compound, space group, system, functional, remark, result, experiment
BaSrZr2O6, "I-42m, tetragonal", -, SevenNet-0 (machine-learned potential), -, formation energy per atom -3.3 eV per atom, -
SnCuPF, "P4/mmm, tetragonal", -, CHGNet 0.3.0 (machine-learned potential), -, B_0 71 GPa, -
CrN (chromium nitride), "I4/mmm, tetragonal", +2.4% isotropic strain within the (100) plane, MACE-MPA-0 (machine-learned potential), -, mean atomic volume 9 Å^3/atom, unstrained CrN (Fm-3m): volume = 8.92 Å³/atom (diffraction)
Sc2InN3, "C2/m, monoclinic", under +5.4% shear between [010] and [001], DFT-HSE06, -, calculated minimum direct band gap 2.908 eV, -
NbWAl10, P312, -, DFT-PBE, -, mean atomic volume 16 Å^3/atom, -
Ga2Al2N3As, "Pm, monoclinic", -, DFT-PBEsol, -, formation energy per atom -0.6 eV per atom, -
GeSb (germanium antimonide), "Fm-3m, cubic", +2% isotropic strain within the (001) plane, RPBE+SOC, -, average band velocity magnitude at E_F 13.27 10⁵ m/s, -
HgSiN2, "P3m1, trigonal", under 5 GPa, AM05, doubtful, density of states within about 0.2 eV of the Fermi energy 0.081 states/eV per atom, -